Simulation summary

## Sc3Mn2Si3 (Cmcm), double counting: fixed, kelvin: 600
PBEsol+DMFT at 600 K with a fixed double counting results
magnetic-ion contribution to the states at the poorer edge of the DMFT gap (0 if there is no gap or a wide band sets it): 0.0 %

## Ag2 Ge1 Ra1 S4 (I222, #23)
GGA-PBEsol results
calculated VBM–CBM gap: 0.60 eV

## K2Se3 (potassium selenide) (Cmc21, #36)
r²SCAN+rVV10 results
atomic volume: 29.9 A^3/atom
lab value: volume 30.89 Å³/atom (diffraction)

## Bi2 Cl1 I1 Se2 (P21/m, #11)
r²SCAN+D3 results
theoretical density: 6.51 g/cc